DFT results

Crystal & Symmetry & Case & measured & Theory & Remark & Result \\
\hline
CrSiS3 & C2/m & temperature: 300 & - & r2SCAN+rVV10 & without scattering by spins & maximum directional lattice thermal conductivity at 300 K from the Boltzmann transport equation with r2SCAN 49.24 W/(m K); r2SCAN-BTE orientationally averaged lattice thermal conductivity at 300 K in the isotopically pure limit 33.57 W/(m K); lattice contribution to the thermal conductivity along a at 300 K (Boltzmann transport, r2SCAN functional) 49.24 W/(m K); lattice thermal conductivity along the b axis at 300 K (BTE, r2SCAN) 46.62 W/(m K); κph ∥ c (300 K, BTE, r2SCAN) 7.20 W/(m K) \\
AgAl2Si2As5 & C2 & temperature: 300, grain: 50 & - & DFT-r2SCAN & - & maximum directional lattice thermal conductivity at 300 K from the Boltzmann transport equation with r2SCAN 9.42 W/(m K); r2SCAN-BTE orientationally averaged lattice thermal conductivity at 300 K in the isotopically pure limit 9.14 W/(m K); 4ph scattering rate Γ_4ph normalised by the total rate for heat-carrying modes at 300 K (BTE with r2SCAN force constants) 9.9 %; Λ at κ_cum/κL = 0.5 (r2SCAN phonon BTE, 300 K) 265.4 nm; lattice contribution to the thermal conductivity along a at 300 K (Boltzmann transport, r2SCAN functional) 8.93 W/(m K); lattice thermal conductivity along the b axis at 300 K (BTE, r2SCAN) 9.19 W/(m K) \\
InGaSeS2 & Cmc21 & - & - & r2SCAN+rVV10 & - & maximum directional lattice thermal conductivity at 300 K from the Boltzmann transport equation with r2SCAN 6.65 W/(m K) \\
ZnSiCO & R3m & temperature: 300, grain: 20 & - & DFT-r2SCAN & - & maximum directional lattice thermal conductivity at 300 K from the Boltzmann transport equation with r2SCAN 36.23 W/(m K); r2SCAN-BTE orientationally averaged lattice thermal conductivity at 300 K in the isotopically pure limit 37.61 W/(m K); 4ph scattering rate Γ_4ph normalised by the total rate for heat-carrying modes at 300 K (BTE with r2SCAN force constants) 6.5 %; Λ at κ_cum/κL = 0.5 (r2SCAN phonon BTE, 300 K) 96.6 nm; lattice contribution to the thermal conductivity along a at 300 K (Boltzmann transport, r2SCAN functional) 36.23 W/(m K); lattice thermal conductivity along the b axis at 300 K (BTE, r2SCAN) 36.23 W/(m K) \\
IrPS & Pmn21 & temperature: 300 & - & DFT-r2SCAN & - & maximum directional lattice thermal conductivity at 300 K from the Boltzmann transport equation with r2SCAN 71.10 W/(m K); r2SCAN-BTE orientationally averaged lattice thermal conductivity at 300 K in the isotopically pure limit 53.72 W/(m K); 4ph scattering rate Γ_4ph normalised by the total rate for heat-carrying modes at 300 K (BTE with r2SCAN force constants) 1.9 %; Λ at κ_cum/κL = 0.5 (r2SCAN phonon BTE, 300 K) 219.5 nm; lattice contribution to the thermal conductivity along a at 300 K (Boltzmann transport, r2SCAN functional) 71.10 W/(m K); lattice thermal conductivity along the b axis at 300 K (BTE, r2SCAN) 42.11 W/(m K) \\
TlNdTe2 & R-3m & temperature: 300 & - & r2SCAN+rVV10 & - & maximum directional lattice thermal conductivity at 300 K from the Boltzmann transport equation with r2SCAN 1.33 W/(m K); r2SCAN-BTE orientationally averaged lattice thermal conductivity at 300 K in the isotopically pure limit 1.28 W/(m K); relative weight of four-phonon processes in the scattering of heat-conducting phonons at 300 K from r2SCAN with van der Waals interactions 16 %; Λ at κ_cum/κL = 0.5 (r2SCAN phonon BTE, 300 K) 17.1 nm; lattice contribution to the thermal conductivity along a at 300 K (Boltzmann transport, r2SCAN functional) 1.33 W/(m K); lattice thermal conductivity along the b axis at 300 K (BTE, r2SCAN) 1.33 W/(m K) \\
Cs2PbGe & I-42d & - & - & DFT-r2SCAN & - & maximum directional lattice thermal conductivity at 300 K from the Boltzmann transport equation with r2SCAN 0.20 W/(m K) \\
CaAl9Bi2Sb7Te & R3m & - & - & DFT-r2SCAN & - & maximum directional lattice thermal conductivity at 300 K from the Boltzmann transport equation with r2SCAN 16.43 W/(m K) \\
Al6Sb4Te3 & R3 & - & - & r2SCAN+rVV10 & - & maximum directional lattice thermal conductivity at 300 K from the Boltzmann transport equation with r2SCAN 9.77 W/(m K) \\
Li2BeSiS4 & I-42m & temperature: 300 & - & DFT-r2SCAN & - & maximum directional lattice thermal conductivity at 300 K from the Boltzmann transport equation with r2SCAN 33.76 W/(m K); r2SCAN-BTE orientationally averaged lattice thermal conductivity at 300 K in the isotopically pure limit 27.92 W/(m K); 4ph scattering rate Γ_4ph normalised by the total rate for heat-carrying modes at 300 K (BTE with r2SCAN force constants) 7.5 %; Λ at κ_cum/κL = 0.5 (r2SCAN phonon BTE, 300 K) 77.1 nm; lattice contribution to the thermal conductivity along a at 300 K (Boltzmann transport, r2SCAN functional) 33.76 W/(m K); lattice thermal conductivity along the b axis at 300 K (BTE, r2SCAN) 33.76 W/(m K) \\
2H-silicon carbide & - & temperature: 300, grain: 20 & SiC (hexagonal α, P63mc): thermal conductivity 490 W/(m K) (single crystal, in the basal plane, 298 K) & r2SCAN+rVV10 & - & maximum directional lattice thermal conductivity at 300 K from the Boltzmann transport equation with r2SCAN 510.44 W/(m K); r2SCAN-BTE orientationally averaged lattice thermal conductivity at 300 K in the isotopically pure limit 550.17 W/(m K); 4ph scattering rate Γ_4ph normalised by the total rate for heat-carrying modes at 300 K (BTE with r2SCAN force constants) 1.0 %; Λ at κ_cum/κL = 0.5 (r2SCAN phonon BTE, 300 K) 950.0 nm; lattice contribution to the thermal conductivity along a at 300 K (Boltzmann transport, r2SCAN functional) 510.44 W/(m K); lattice thermal conductivity along the b axis at 300 K (BTE, r2SCAN) 510.44 W/(m K) \\
phenacite-type germanium nitride & - & temperature: 300 & - & DFT-r2SCAN & - & maximum directional lattice thermal conductivity at 300 K from the Boltzmann transport equation with r2SCAN 103.30 W/(m K); r2SCAN-BTE orientationally averaged lattice thermal conductivity at 300 K in the isotopically pure limit 68.47 W/(m K); 4ph scattering rate Γ_4ph normalised by the total rate for heat-carrying modes at 300 K (BTE with r2SCAN force constants) 5.9 %; Λ at κ_cum/κL = 0.5 (r2SCAN phonon BTE, 300 K) 85.6 nm; lattice contribution to the thermal conductivity along a at 300 K (Boltzmann transport, r2SCAN functional) 37.03 W/(m K); lattice thermal conductivity along the b axis at 300 K (BTE, r2SCAN) 37.03 W/(m K) \\
Cs2ZnSnTe4 & Cc & - & - & r2SCAN+rVV10 & - & maximum directional lattice thermal conductivity at 300 K from the Boltzmann transport equation with r2SCAN 0.28 W/(m K) \\
CuIn4Se6 & P1 & temperature: 300 & - & DFT-r2SCAN & - & maximum directional lattice thermal conductivity at 300 K from the Boltzmann transport equation with r2SCAN 0.87 W/(m K); r2SCAN-BTE orientationally averaged lattice thermal conductivity at 300 K in the isotopically pure limit 0.78 W/(m K); 4ph scattering rate Γ_4ph normalised by the total rate for heat-carrying modes at 300 K (BTE with r2SCAN force constants) 15.6 %; Λ at κ_cum/κL = 0.5 (r2SCAN phonon BTE, 300 K) 78.7 nm; lattice contribution to the thermal conductivity along a at 300 K (Boltzmann transport, r2SCAN functional) 0.79 W/(m K); lattice thermal conductivity along the b axis at 300 K (BTE, r2SCAN) 0.86 W/(m K) \\
AsTe2 & P21/c & temperature: 300 & - & r2SCAN+rVV10 & - & maximum directional lattice thermal conductivity at 300 K from the Boltzmann transport equation with r2SCAN 1.13 W/(m K); r2SCAN-BTE orientationally averaged lattice thermal conductivity at 300 K in the isotopically pure limit 0.86 W/(m K); 4ph scattering rate Γ_4ph normalised by the total rate for heat-carrying modes at 300 K (BTE with r2SCAN force constants) 15.2 %; Λ at κ_cum/κL = 0.5 (r2SCAN phonon BTE, 300 K) 13.8 nm; lattice contribution to the thermal conductivity along a at 300 K (Boltzmann transport, r2SCAN functional) 1.12 W/(m K); lattice thermal conductivity along the b axis at 300 K (BTE, r2SCAN) 0.95 W/(m K) \\
MgCdZnAs2 & I41/acd & temperature: 300 & - & DFT-r2SCAN & - & maximum directional lattice thermal conductivity at 300 K from the Boltzmann transport equation with r2SCAN 0.63 W/(m K); r2SCAN-BTE orientationally averaged lattice thermal conductivity at 300 K in the isotopically pure limit 0.59 W/(m K); 4ph scattering rate Γ_4ph normalised by the total rate for heat-carrying modes at 300 K (BTE with r2SCAN force constants) 20.4 %; Λ at κ_cum/κL = 0.5 (r2SCAN phonon BTE, 300 K) 20.7 nm; lattice contribution to the thermal conductivity along a at 300 K (Boltzmann transport, r2SCAN functional) 0.63 W/(m K); lattice thermal conductivity along the b axis at 300 K (BTE, r2SCAN) 0.63 W/(m K) \\
GaN (gallium nitride) & P42/mnm & - & - & DFT-r2SCAN & - & maximum directional lattice thermal conductivity at 300 K from the Boltzmann transport equation with r2SCAN 198.89 W/(m K) \\
YNb3O6 & P-62m & temperature: 300 & - & DFT-r2SCAN & - & maximum directional lattice thermal conductivity at 300 K from the Boltzmann transport equation with r2SCAN 40.85 W/(m K); r2SCAN-BTE orientationally averaged lattice thermal conductivity at 300 K in the isotopically pure limit 32.71 W/(m K); 4ph scattering rate Γ_4ph normalised by the total rate for heat-carrying modes at 300 K (BTE with r2SCAN force constants) 2.4 %; Λ at κ_cum/κL = 0.5 (r2SCAN phonon BTE, 300 K) 55.3 nm; lattice contribution to the thermal conductivity along a at 300 K (Boltzmann transport, r2SCAN functional) 40.85 W/(m K); lattice thermal conductivity along the b axis at 300 K (BTE, r2SCAN) 40.85 W/(m K) \\
Na7BiMg2HgTeO12 & C2 & - & - & DFT-r2SCAN & - & maximum directional lattice thermal conductivity at 300 K from the Boltzmann transport equation with r2SCAN 2.71 W/(m K) \\
ZnGa12O19 & R-3 & temperature: 300 & - & DFT-r2SCAN & - & maximum directional lattice thermal conductivity at 300 K from the Boltzmann transport equation with r2SCAN 7.28 W/(m K); r2SCAN-BTE orientationally averaged lattice thermal conductivity at 300 K in the isotopically pure limit 7.05 W/(m K); 4ph scattering rate Γ_4ph normalised by the total rate for heat-carrying modes at 300 K (BTE with r2SCAN force constants) 14.6 %; Λ at κ_cum/κL = 0.5 (r2SCAN phonon BTE, 300 K) 64.2 nm; lattice contribution to the thermal conductivity along a at 300 K (Boltzmann transport, r2SCAN functional) 6.89 W/(m K); lattice thermal conductivity along the b axis at 300 K (BTE, r2SCAN) 6.89 W/(m K) \\
β-lithium orthotantalate & C2/c & - & - & DFT-r2SCAN & - & maximum directional lattice thermal conductivity at 300 K from the Boltzmann transport equation with r2SCAN 3.09 W/(m K) \\
double perovskite Sr2AlTaO6 & Fm-3m & temperature: 300 & - & DFT-r2SCAN & - & maximum directional lattice thermal conductivity at 300 K from the Boltzmann transport equation with r2SCAN 9.20 W/(m K); r2SCAN-BTE orientationally averaged lattice thermal conductivity at 300 K in the isotopically pure limit 9.22 W/(m K); 4ph scattering rate Γ_4ph normalised by the total rate for heat-carrying modes at 300 K (BTE with r2SCAN force constants) 15.7 %; Λ at κ_cum/κL = 0.5 (r2SCAN phonon BTE, 300 K) 6.9 nm; lattice contribution to the thermal conductivity along a at 300 K (Boltzmann transport, r2SCAN functional) 9.20 W/(m K); lattice thermal conductivity along the b axis at 300 K (BTE, r2SCAN) 9.20 W/(m K) \\
CuCdAuSiTe4 & I-4 & temperature: 300 & - & r2SCAN+rVV10 & - & maximum directional lattice thermal conductivity at 300 K from the Boltzmann transport equation with r2SCAN 0.70 W/(m K); r2SCAN-BTE orientationally averaged lattice thermal conductivity at 300 K in the isotopically pure limit 0.69 W/(m K); 4ph scattering rate Γ_4ph normalised by the total rate for heat-carrying modes at 300 K (BTE with r2SCAN force constants) 30.4 %; Λ at κ_cum/κL = 0.5 (r2SCAN phonon BTE, 300 K) 18.8 nm; lattice contribution to the thermal conductivity along a at 300 K (Boltzmann transport, r2SCAN functional) 0.70 W/(m K); lattice thermal conductivity along the b axis at 300 K (BTE, r2SCAN) 0.70 W/(m K) \\
LiAlO2 (lithium aluminate) & P-4m2 & temperature: 300, grain: 20 & LiAlO2 (P41212): thermal conductivity 13.5 W/(m K) (300 K, experimental value quoted from Ortiz et al.) & DFT-r2SCAN & - & maximum directional lattice thermal conductivity at 300 K from the Boltzmann transport equation with r2SCAN 105.90 W/(m K); r2SCAN-BTE orientationally averaged lattice thermal conductivity at 300 K in the isotopically pure limit 82.97 W/(m K); 4ph scattering rate Γ_4ph normalised by the total rate for heat-carrying modes at 300 K (BTE with r2SCAN force constants) 4.3 %; Λ at κ_cum/κL = 0.5 (r2SCAN phonon BTE, 300 K) 57.4 nm; lattice contribution to the thermal conductivity along a at 300 K (Boltzmann transport, r2SCAN functional) 105.90 W/(m K); lattice thermal conductivity along the b axis at 300 K (BTE, r2SCAN) 105.90 W/(m K) \\
YZrO3 & C2 & - & - & DFT-r2SCAN & - & maximum directional lattice thermal conductivity at 300 K from the Boltzmann transport equation with r2SCAN 2.91 W/(m K); fraction of bulk lattice thermal conductivity retained at a grain size of 50 nm at 300 K (r2SCAN) 67 % \\
Be3SeS2 & Cc & - & - & DFT-r2SCAN & - & maximum directional lattice thermal conductivity at 300 K from the Boltzmann transport equation with r2SCAN 56.94 W/(m K) \\
Cd2SeS & I-42d & temperature: 300 & - & DFT-r2SCAN & - & maximum directional lattice thermal conductivity at 300 K from the Boltzmann transport equation with r2SCAN 8.03 W/(m K); r2SCAN-BTE orientationally averaged lattice thermal conductivity at 300 K in the isotopically pure limit 8.10 W/(m K); 4ph share of heat-carrying phonon scattering at T = 300 K in r2SCAN 35 %; Λ at κ_cum/κL = 0.5 (r2SCAN phonon BTE, 300 K) 227.2 nm; lattice contribution to the thermal conductivity along a at 300 K (Boltzmann transport, r2SCAN functional) 7.90 W/(m K); lattice thermal conductivity along the b axis at 300 K (BTE, r2SCAN) 7.90 W/(m K) \\
ZnAl4P4S & P3m1 & temperature: 300, grain: 20 & - & DFT-r2SCAN & - & maximum directional lattice thermal conductivity at 300 K from the Boltzmann transport equation with r2SCAN 33.15 W/(m K); r2SCAN-BTE orientationally averaged lattice thermal conductivity at 300 K in the isotopically pure limit 27.61 W/(m K); 4ph scattering rate Γ_4ph normalised by the total rate for heat-carrying modes at 300 K (BTE with r2SCAN force constants) 10.0 %; Λ at κ_cum/κL = 0.5 (r2SCAN phonon BTE, 300 K) 90.7 nm; lattice contribution to the thermal conductivity along a at 300 K (Boltzmann transport, r2SCAN functional) 33.15 W/(m K); lattice thermal conductivity along the b axis at 300 K (BTE, r2SCAN) 33.15 W/(m K) \\
ZnAlAsSe & R3m & temperature: 300, grain: 20 & - & r2SCAN+rVV10 & - & maximum directional lattice thermal conductivity at 300 K from the Boltzmann transport equation with r2SCAN 20.12 W/(m K); r2SCAN-BTE orientationally averaged lattice thermal conductivity at 300 K in the isotopically pure limit 19.84 W/(m K); 4ph scattering rate Γ_4ph normalised by the total rate for heat-carrying modes at 300 K (BTE with r2SCAN force constants) 13.1 %; Λ at κ_cum/κL = 0.5 (r2SCAN phonon BTE, 300 K) 87.6 nm; lattice contribution to the thermal conductivity along a at 300 K (Boltzmann transport, r2SCAN functional) 20.12 W/(m K); lattice thermal conductivity along the b axis at 300 K (BTE, r2SCAN) 20.12 W/(m K) \\
CuAu-ordered copper gallium diselenide & - & temperature: 300 & - & DFT-r2SCAN & - & maximum directional lattice thermal conductivity at 300 K from the Boltzmann transport equation with r2SCAN 10.19 W/(m K); r2SCAN-BTE orientationally averaged lattice thermal conductivity at 300 K in the isotopically pure limit 9.53 W/(m K); 4ph share of heat-carrying phonon scattering at T = 300 K in r2SCAN 14 %; Λ at κ_cum/κL = 0.5 (r2SCAN phonon BTE, 300 K) 153.7 nm; lattice contribution to the thermal conductivity along a at 300 K (Boltzmann transport, r2SCAN functional) 10.19 W/(m K); lattice thermal conductivity along the b axis at 300 K (BTE, r2SCAN) 10.19 W/(m K) \\
Cs2CuNbTe4 & Fddd & - & - & DFT-r2SCAN & - & maximum directional lattice thermal conductivity at 300 K from the Boltzmann transport equation with r2SCAN 0.79 W/(m K) \\
Ba3Al2Sb4 & C2/c & temperature: 300 & - & DFT-r2SCAN & - & maximum directional lattice thermal conductivity at 300 K from the Boltzmann transport equation with r2SCAN 1.00 W/(m K); r2SCAN-BTE orientationally averaged lattice thermal conductivity at 300 K in the isotopically pure limit 0.85 W/(m K); 4ph scattering rate Γ_4ph normalised by the total rate for heat-carrying modes at 300 K (BTE with r2SCAN force constants) 10.9 %; Λ at κ_cum/κL = 0.5 (r2SCAN phonon BTE, 300 K) 22.8 nm; lattice contribution to the thermal conductivity along a at 300 K (Boltzmann transport, r2SCAN functional) 0.82 W/(m K); lattice thermal conductivity along the b axis at 300 K (BTE, r2SCAN) 1.00 W/(m K) \\